crystal & symmetry & system & theory & remark & result & measured \\
\hline
LaScTaNbO8 & P2 & - & r²SCAN & - & density 6.329 g/cm³; mean distance to the nearest neighbour 1.973 Å; lattice constant a 5.109 Å; lattice constant b 5.721 Å; lattice constant c 5.271 Å; β of the conventional cell 93.98 ° & - \\
Si7C3Ge4 & R3m & -3% isotropic strain within the (0001) plane & GFN1-xTB (tight binding) & - & density of states within about 0.4 eV of the Fermi level 0.159 states/eV per atom & - \\
PHF2 & P2_12_12_1 & - & rev-vdW-DF2 & - & volume 13.4 Å³/atom & - \\
intermetallic Ag5NiSn2 & Pmm2 & uniaxial strain ε = +2% along [100] & LDA & doubtful & energy relative to the unstrained cell 2.488 meV/atom & - \\
KNa2AgO2 & I4mm & - & r²SCAN+D4 & - & lowest optical phonon at the zone centre (negative if imaginary) 89.32 cm⁻¹ & - \\
TaVO4 & Cmmm & at 5 GPa & GGA-PBEsol & - & calculated band gap 0.00 eV & - \\
intermetallic HfMgZn4 & Pmma & +0.75% isotropic strain within the (001) plane & PET-MAD-S 1.6 (machine-learned potential) & - & energy relative to the unstrained cell 0.896 meV/atom; mean in-plane stress, positive in tension 1.163 GPa & - \\
ZnCdO2 (zinc cadmium oxide) & Cm & - & GGA-PBE & - & volume 14.4 Å³/atom & - \\
Al2PAs & Pmn2_1 & - & GW (G0W0@PBEsol) & - & calculated band gap 2.00 eV & - \\
AlN (aluminum nitride) & - & +1.6% isotropic strain within the (10-10) plane & LDA & - & lowest optical phonon at the zone centre (negative if imaginary) 236.1 cm⁻¹; mean electronic relative permittivity 4.465 & unstrained AlN (P63mc): electronic permittivity 4.6 \\
MnSe (manganese selenide) & R-3m & - & SevenNet-0 (machine-learned potential) & - & volume 20.0 Å³/atom & MnSe (P63mc): volume 24.70 Å³/atom (diffraction) \\
MgZn5Se3Te3 & P3m1 & - & HSE06@PBE & - & calculated smallest direct gap 1.553 eV & - \\
intermetallic NbPtNi & Imm2 & - & r²SCAN & - & density of states within about 0.2 eV of the Fermi level 0.664 states/eV per atom; mean Fermi velocity 4.720 10⁵ m/s & - \\
TaNbO5 (tantalum niobium oxide) & Pm & uniaxial strain ε = +2% along [001] & optB88-vdW & doubtful & hole mass (harmonic mean over directions) 2.206 m_e & - \\
Nb4AsP3 & Pmm2 & +2% isotropic strain within the (001) plane & r²SCAN & - & volume 16.7 Å³/atom & - \\
TaNbS5 (tantalum niobium sulfide) & P1 & - & r²SCAN & - & hole mass (harmonic mean over directions) 1.770 m_e & - \\
TiMoS3Se & P3m1 & fixed WMoS3Se cell & LDA & - & density of states within about 0.2 eV of the Fermi level 0.250 states/eV per atom & - \\
cubic perovskite BaRuO3 & - & sheared by +1.5% between the [110] and [001] axes & GGA-PBEsol & - & calculated band gap 0.00 eV & - \\
cinnabar-type HgSe & - & +2.25% isotropic strain within the (0001) plane & LDA & - & energy relative to the unstrained cell 4.089 meV/atom; mean in-plane stress, positive in tension 1.154 GPa & - \\
ScBN2 & P3m1 & under 5 GPa & GGA-PBEsol & - & lattice constant a 3.000 Å; density 3.587 g/cm³; mean distance to the nearest neighbour 1.677 Å; mean distance from the B site to its 4 nearest neighbours 1.718 Å & - \\
InGaPSb & P3m1 & - & PBE+D3(BJ) & - & volume 27.1 Å³/atom & - \\
KLaSn2O6 (potassium lanthanum tin oxide) & P4/mmm & +2.4% isotropic strain within the (001) plane & PET-OMat-S (machine-learned potential) & - & volume 14.4 Å³/atom & - \\
SnZnSe2 (tin zinc selenide) & P4mm & - & rev-vdW-DF2 & - & volume 25.3 Å³/atom & - \\
intermetallic Mg3La & Fm-3m & - & r²SCAN & - & volume 26.2 Å³/atom & volume 26.29 Å³/atom (diffraction) \\